First-principles data

Calculations on rhombohedral Hf2Ta2C3 (R-3m) with DFT-r2SCAN yield an area-weighted mean surface energy from the Wulff construction of 2.17 J/m2, a dominant facet family's share of the equilibrium crystal shape (ECS) area of 93 %, a flatness of the Wulff polyhedron of 1, an elongation of the crystal's equilibrium form of 1.07, a particle sphericity from the Wulff construction of 0.82 and a 5 nm particle formation energy of -0.658 eV/atom.

With r2SCAN+rVV10, we obtain for the neutral nitrogen vacancy in cubic Hf3AuN (Pm-3m) (nitrogen chemical potential at its upper limit) an E_f of 4.56 eV.

Calculations on V3W2O12 (Pbcn) with DFT-r2SCAN yield a shear modulus of 35 GPa and a Young modulus of 94 GPa.

Calculations on a titanium-on-tin substitution in orthorhombic Ca2SnO4 (Pbam) with the study of a defect (r2SCAN, against HSE06's band edges, with one trapped carrier's self-interaction removed) yield an energy of formation of the defect with the Fermi energy at the gap centre, in the growth limit that favours it of 0.49 eV.

Calculations on monoclinic Cs2Mg3SnP4 (Cm) with DFT-r2SCAN yield a bulk elastic modulus of 37 GPa.

With r2SCAN+rVV10, we obtain for SnIrSe (P21/c) an E_f of -0.47 eV/atom.

Calculations on the (210) surface of ScPtGe (Pnma) with DFT-r2SCAN yield a work function Φ of 3.91 eV.

Calculations on Ca4LaTe5 (I4/mmm) with r2SCAN+rVV10 yield a bulk elastic modulus of 45 GPa.

With DFT-r2SCAN, we obtain for a (130)-oriented surface of orthorhombic CsLuCdTe3 (Cmcm) a surface energy per unit area of 0.28 J/m2.

Calculations on CsCl-type FeCo with DFT-r2SCAN yield a site magnetic moment (max.) of 3.09 μB, a net magnetization of 2.46 T, an unsigned degree of spin polarisation at EF of 18 % and a ferromagnetic stabilization energy relative to the lowest competing magnetic order of 339 meV per magnetic atom. Measurements on it find an ordered moment of 2.8 μB (for Fe, ordered alloy, approximate, neutron diffraction and magnetization) and a saturation magnetisation of 2.433 T (wairauite).

Calculations on hexagonal CaZnSn (P63mc) with DFT-r2SCAN yield an atomic volume of 23.6 Å³ per atom. Measurements on it find a volume of 23.86 Å³/atom (diffraction).

Calculations on a (102)-oriented surface of chalcopyrite AgAlS2 with DFT-r2SCAN yield a surface energy per unit area of 0.62 J/m2.

Calculations on CuAlP2S6 (P21/c) with r2SCAN, without spin-orbit coupling, over all directions yield an effective mass of electrons of 0.49 mₑ.

With r2SCAN+rVV10, we obtain for rhombohedral Ti4C3N (R-3m) an E_f of -1.29 eV/atom.

Calculations on the (0001) surface of KP3O8 (P-3) with DFT-r2SCAN (remark: may be polar) yield a surface energy per unit area of 1.57 J/m2.

Calculations on orthorhombic SrCaSn (Pnma) with optB86b-vdW yield an atomic volume of 34.0 Å³ per atom. Measurements on it find a volume of 35.12 Å³/atom (diffraction).

Calculations on orthorhombic Sr3Pd4Sb4 (Immm) with DFT-r2SCAN yield an atomic volume of 23.9 Å³ per atom.

With DFT-PBEsol, we obtain for monoclinic Hf15OsGe16 (Cm) an E_f of -0.62 eV/atom.

With DFT-r2SCAN, we obtain for a (321)-oriented surface of cubic Sc12Co6In (Im-3) a surface energy per unit area of 1.49 J/m2.

With DFT-r2SCAN, we obtain for a nickel interstitial defect in trigonal PdAs2O6 (P-31m) an effective volume of one added nickel atom of 30.4 Å³ and a difference in total cell magnetic moment (with minus without one interstitial Ni atom) of 3.14 μB.

With DFT-r2SCAN, we obtain for the neutral nitrogen vacancy in cubic ErHf3N4 (Pm-3m) (remark: 4f moments left out) a vacancy-induced Δμ_tot of 0.00 μB.

With DFT-r2SCAN, we obtain for ilmenite CdSnO3 (R-3) an atomic volume of 13.0 Å³ per atom.

With DFT-HSE06, we obtain for rhombohedral La2Mn6Rh7RuO24 (R-3) (remark: the magnetic order is undecided) a site magnetic moment (max.) of 3.33 μB, a net magnetization of 0.03 T and a ferromagnetic stabilization energy relative to the lowest competing magnetic order of -14 meV per magnetic atom.

Calculations on a (100)-oriented surface of tetragonal Mo5Ge3 (I4/mcm) with DFT-r2SCAN yield a work function Φ of 4.05 eV.